Formula & Space group & System & Method & Volume [Å³ per atom] & experimental value \\
\hline
C$_{30}$H$_{18}$ & C2/c & at 4 GPa & rVV10 & 8.6 & C30H18 (C2/c) at ambient pressure: volume = 10.65 Å³/atom (296 K, diffraction) \\